First-principles data

Cs₂ReCl₆ (space group Fm3̄m) was studied in r2SCAN+rVV10, where its V/N equals 29.2 Å3/atom. Measurements on Cs2ReCl6 (Fm-3m) find a volume of 29.96 Å³/atom (diffraction).
Be2InSbN4 (space group Pmn21) was studied in DFT-r2SCAN, where its net magnetic moment μ equals 0.00 Bohr magnetons per atom.
Within r2SCAN+rVV10, Ca₃SnTe₄ (space group R3̄m) is found to have a V/N of 32.1 Å3/atom.
Co₇Ge₃ (space group C2/m) was studied in DFT-r2SCAN, where its largest atom-resolved magnetic moment equals 1.95 μB, its saturation magnetization equals 1.01 T, its abs(P(E_F)) equals 34 % and its magnetic energy difference ΔE = E_other − E_FM (lowest-energy other order) equals 39 meV per magnetic atom.
NaCuO₂ (space group C2/m) (temperature: 300, grain: 20) was studied in r2SCAN+U, where its largest principal value of the r2SCAN+U BTE lattice thermal conductivity tensor at 300 K equals 39.81 W m⁻¹ K⁻¹, its directionally averaged isotopically pure lattice thermal conductivity κ_lat at 300 K from the Boltzmann transport equation with r²SCAN+U equals 18.63 W m⁻¹ K⁻¹, its relative weight of four-phonon processes in the scattering of heat-conducting phonons at 300 K (r2SCAN+U Boltzmann transport) equals 13.7 %, its thermal-conductivity-weighted median phonon mean free path Λ_50 at 300 K (Boltzmann transport, r2SCAN with Hubbard U) equals 24.7 nm, its lattice thermal conductivity along the a axis at 300 K from the Boltzmann transport equation with r2SCAN+U equals 6.28 W m⁻¹ K⁻¹ and its b-axis κ_L at 300 K from the phonon BTE with r2SCAN+U equals 39.81 W m⁻¹ K⁻¹.
LiLa₃MnO₇ (space group P2₁/m) was studied in DFT-r2SCAN, where its modulus of rigidity (G) equals 78 GPa and its Young's modulus equals 195 GPa.
Within DFT-r2SCAN, Y3Cu2Ge4 (space group C2/m) is found to have a ρ_calc of 6.42 g/cm^3, an energy relative to competing phases of -11 meV per atom, a cohesive energy (E_coh) of 4.73 eV/atom and a DOS at E_F of 0.38 per eV per atom.
Within DFT-r2SCAN, double perovskite Sr₂AlTaO₆ is found to have a net magnetic moment μ of 0.00 Bohr magnetons per atom.
Within phonons at Γ and the response to a field (r2SCAN+rVV10), wurtzite-derived Mg₂PN₃ is found to have a static relative permittivity supplied to AMSET of 9.2 and an effective polar optical phonon energy of 91 meV.
Within r2SCAN+rVV10, Mg₂CdS₃ (space group Fdd2) is found to have an E_form of -1.36 eV/atom.
Within r2SCANh, BaV₄O₉ (space group P4/n) is found to have a net magnetic moment μ of 0.00 Bohr magnetons per atom.
Hf (space group Im-3m) was studied in DFT-r2SCAN, where its net magnetic moment μ equals 0.00 Bohr magnetons per atom.